Computed values

With r2SCAN, we obtain for Pt3Se4 (P2/m) a V/N of 22.0 Å3/atom.
Calculations on Sc3MgN (Pm-3m) with r2SCAN yield a V/N of 18.4 Å3/atom.
With r2SCAN, we obtain for Hf₃Nb₂Ga₃ (P6₃/mcm, hexagonal) a V/N of 18.3 Å3/atom. In the lab, Hf3Nb2Ga3 (P63/mcm) shows a volume of 18.30 Å³/atom (diffraction).
With r2SCAN, we obtain for Nb₈V (I4/mmm, tetragonal) a V/N of 17.6 Å3/atom.
Calculations on tetratin triphosphide (Sn₄P₃) (R-3m, rhombohedral) with optB86b-vdW yield a V/N of 23.4 Å3/atom.
Calculations on CoPtAsO₆ (P312, trigonal) with r2SCAN+U yield a V/N of 9.3 Å3/atom.
With r2SCAN, we obtain for kusachiite (copper bismuthate) a V/N of 15.1 Å3/atom. Experiment gives it a volume of 14.90 Å³/atom (diffraction).
With r2SCAN, we obtain for sulvanite-type copper tantalum telluride a V/N of 26.5 Å3/atom.
With HSEsol, we obtain for AgZn₂GaS₄ (I-42m, tetragonal) a V/N of 20.1 Å3/atom.
With r2SCAN, we obtain for NdTb (P-6m2, hexagonal) a V/N of 34.6 Å3/atom.
Calculations on YScZn (Pnma, orthorhombic) with r2SCAN+rVV10 yield a V/N of 22.8 Å3/atom.
Calculations on P₄Se₅ (P2₁, monoclinic) with r2SCAN+rVV10 yield a V/N of 26.8 Å3/atom. As measured, P4Se5 (Pna21) has a volume of 26.48 Å³/atom (diffraction).
With r2SCAN, we obtain for Sc₃Te₂Se₂ (C2/m, monoclinic) a V/N of 25.5 Å3/atom.
Calculations on Sr₅Ni₂Bi (I4/mcm, tetragonal) with r2SCAN yield a V/N of 33.2 Å3/atom.
With r2SCAN, we obtain for CeMo2Si2C (P4/mmm) a V/N of 15.9 Å3/atom.
With r2SCAN, we obtain for Mg₃MoO₆ (R3, rhombohedral) a V/N of 10.5 Å3/atom.
With r2SCAN, we obtain for K₂NaAlAs₂ (Ibam, orthorhombic) a V/N of 27.1 Å3/atom.
Calculations on Tl₂TiO₃ (Pnma, orthorhombic) with HSE06 yield a V/N of 20.0 Å3/atom.
With r2SCAN, we obtain for Lu₃Pd₄ (R-3, rhombohedral) a V/N of 19.3 Å3/atom.
With r2SCAN+rVV10, we obtain for Sr3P4 (Fdd2) a V/N of 25.7 Å3/atom. In the lab, Sr3P4 (Fdd2) shows a volume of 25.90 Å³/atom (diffraction).
Calculations on LaBi₂O₄Cl (P4/mmm, tetragonal) with r2SCAN+rVV10 yield a V/N of 17.6 Å3/atom.
With r2SCANh, we obtain for Li₂GeN₂ (P2₁/c, monoclinic) a V/N of 9.9 Å3/atom.
With r2SCAN, we obtain for alpha-Zr (P63/mmc) a V/N of 23.5 Å3/atom. Experiment gives Zr (P63/mmc) a volume of 23.28 Å³/atom (diffraction).
Calculations on BaAs₂P (C2/m, monoclinic) with r2SCAN+rVV10 yield a V/N of 26.7 Å3/atom.